Computed values

| crystal | symmetry | system | functional | remark | result | experiment |
|---|---|---|---|---|---|---|
| TaNbP2 | Cc | - | DFT-PBEsol | - | formation energy -1.07 eV per atom | - |
| platinum | - | - | GFN1-xTB (tight binding) | - | volume 17.3 Å³ per atom | volume 15.09 Å³/atom (diffraction) |
| RbAgF3 (rubidium silver fluoride) | I4/mcm, no. 140 | lattice parameters set to CsAgF3 values | DFT-PBE | - | mean distance to the nearest neighbour 2.340 Å; mean distance from the Rb site to its 12 nearest neighbours 3.220 Å | - |
| ordered Sc0.625Al0.375N | P-6m2, no. 187 | - | MACE-MPA-0 (machine-learned potential) | - | formation energy -1.56 eV per atom | - |
| ordered Cd0.75Zn0.25S0.75Se0.25 | Pm, no. 6 | +2.25% [010] uniaxial strain, lateral dimensions fixed | Stillinger-Weber (force field) | - | energy relative to the unstrained cell 4.493 meV/atom; uniaxial stress, positive in tension 2.594 GPa | - |
| Al4P3N | P-43m, no. 215 | - | GFN1-xTB (tight binding) | - | shear modulus (Hill average) 36.79 GPa; Young's modulus (Hill average) 94.60 GPa; elastic constant C11 107.7 GPa; elastic constant C12 56.49 GPa; elastic constant C44 46.92 GPa; Poisson's ratio (Hill average) 0.286 | - |
| HfZr3S8 | P-4m2 | - | DFT-PBEsol | - | hole mass (harmonic mean over directions) 0.357 m_e | - |
| Pd2CoNiO4 (palladium cobalt nickel oxide) | C2/m, no. 12 | - | DFT (r2SCAN) | doubtful: it includes the strain energy of another functional's geometry | formation energy -0.98 eV per atom | - |